Computed values

DFT (PBEsol) run on ZrGeO₄ (zirconium germanate) (P-4m2) (remark: without LO-TO splitting) finished: top optical phonon = 704 cm-1; vs observed: ZrGeO4 (I41/a): highest zone-centre phonon 802 cm⁻¹ (powder, Raman spectroscopy)
DFT (PBEsol) run on Al1 As1 Ga1 N1 (P3m1), +2% biaxial strain in the (0001) plane (remark: without LO-TO splitting) finished: top optical phonon = 659 cm-1
RPBE run on wurtzite GaAs (P63mc) (remark: without LO-TO splitting) finished: top optical phonon = 246 cm-1; vs observed: GaAs (P63mc): highest zone-centre phonon 267 cm⁻¹ (nanostructure, Raman scattering at room temperature)
PET-OMAD-S (machine-learned potential) run on Ga5NP2As2 (R3m) (remark: without LO-TO splitting) finished: top optical phonon = 570 cm-1
DFT (r2SCAN) run on MgHgSeTe (R3m), -1.5% uniaxial strain along [1-100] (remark: without LO-TO splitting) finished: top optical phonon = 249 cm-1
SevenNet-0 (machine-learned potential) run on WC-type MoN (P-6m2), -1% biaxial strain in the (10-10) plane (remark: without LO-TO splitting) finished: top optical phonon = 395 cm-1
DFT (r2SCAN) run on rock-salt LiCl (Fm-3m), +2% uniaxial strain along [111] (remark: doubtful; without LO-TO splitting) finished: top optical phonon = 203 cm-1; vs observed: LiCl (Fm-3m): highest zone-centre phonon 201 cm⁻¹ (film, far-infrared transmission)
PET-OMat-S (machine-learned potential) run on Ba₂AlTaO₆ (barium aluminum tantalate) (P4/mmm) (remark: without LO-TO splitting) finished: top optical phonon = 678 cm-1
PET-MAD-S 1.6 (machine-learned potential) run on AgBr (F-43m) (remark: without LO-TO splitting) finished: top optical phonon = 106 cm-1; vs observed: AgBr (Fm-3m): highest zone-centre phonon 85 cm⁻¹ (25 K, far-infrared reflection)
PBE+D3(BJ) run on cubic magnesium germanide (remark: without LO-TO splitting) finished: top optical phonon = 262 cm-1
MACE-MPA-0 (machine-learned potential) run on CdIn2GeO6 (P-6m2) (remark: without LO-TO splitting) finished: top optical phonon = 724 cm-1
SevenNet-0 (machine-learned potential) run on Fe₃Si (triiron silicide) (Fm-3m) (remark: without LO-TO splitting) finished: top optical phonon = 338 cm-1
rSCAN run on B2 CoAl (Pm-3m), at 6 GPa (remark: without LO-TO splitting) finished: top optical phonon = 363 cm-1
DFT (PBE) run on Cu1 Ir1 (P-6m2), +2.25% biaxial strain in the (0001) plane (remark: without LO-TO splitting) finished: top optical phonon = 242 cm-1
MACE-MPA-0 (machine-learned potential) run on Ga1 N3 Sc1 Y1 (I4mm) (remark: without LO-TO splitting) finished: top optical phonon = 574 cm-1
DFT (LDA) run on Ge1 S1 Se1 (P3m1) (remark: without LO-TO splitting) finished: top optical phonon = 348 cm-1
DFT (PBEsol) run on VSe₂ (vanadium diselenide), isolated sheet, -1% biaxial strain in its plane (remark: without LO-TO splitting) finished: top optical phonon = 360 cm-1
MACE-MPA-0 (machine-learned potential) run on Cd4 S3 Se1 (Pmm2), -0.8% biaxial strain in the (001) plane (remark: without LO-TO splitting) finished: top optical phonon = 265 cm-1
SevenNet-0 (machine-learned potential) run on NaLaTi₂O₆ (sodium lanthanum titanate) (Fm-3m) (remark: without LO-TO splitting) finished: top optical phonon = 828 cm-1
DFT (PBEsol) run on C7 Si1 (P-43m), +2% biaxial strain in the (001) plane (remark: without LO-TO splitting) finished: top optical phonon = 1192 cm-1
r2SCAN+D3(BJ)-ATM run on t-tellurium (remark: without LO-TO splitting) finished: top optical phonon = 140 cm-1; vs observed: highest zone-centre phonon 144 cm⁻¹ (crystalline tellurium (helical chains), Raman spectroscopy)
GFN1-xTB (tight binding) run on Al4Ga2PNAs4 (C222) (remark: without LO-TO splitting) finished: top optical phonon = 418 cm-1
DFT (PBE) run on CdHgTe2 (P3m1) (remark: without LO-TO splitting) finished: top optical phonon = 131 cm-1
rigid-ion Morse (force field) run on Ge1 Mg4 O8 Si1 (P3m1) (remark: without LO-TO splitting) finished: top optical phonon = 887 cm-1